Calculated properties

CaTiF6 (Fm-3m) | DFT (r2SCAN) | volume: 17 Å³/atom [observed: CaTiF6 (R-3m): volume 16.99 Å³/atom (diffraction)]
monoclinic CsPO₂S (P2₁/c) | r2SCAN+rVV10 | volume: 22 Å³/atom
trigonal ReBiCs₂O₆ (P3m1) | DFT (r2SCAN) | volume: 25 Å³/atom
demicheleite-(I) (BiSI) | r2SCAN+D4 | volume: 31 Å³/atom [observed: volume 29.62 Å³/atom (diffraction)]
tetragonal NiNa₂F₅ (P4/m) | r2SCAN+U | volume: 14 Å³/atom
ScNiAl2 (Cmcm) | DFT (r2SCAN) | volume: 16 Å³/atom
cubic GaLa₃ (Pm3̄m) | DFT (PBEsol) | volume: 28 Å³/atom
LiAu3 (I4/mmm) | DFT (PBEsol) | volume: 16 Å³/atom [observed: LiAu3 (Pm-3m): volume 15.68 Å³/atom (diffraction)]
orthorhombic NbTiInN₄ (Ima2) | DFT (r2SCAN) | volume: 12 Å³/atom
tetragonal MgBa₂F₆ (I4/mmm) | DFT (r2SCAN) | volume: 15 Å³/atom
hexagonal ScAgO₂ (P6₃/mmc) | r2SCAN+rVV10 | volume: 14 Å³/atom
hexagonal NbZrB₄ (P6/mmm) | DFT (r2SCAN) | volume: 10 Å³/atom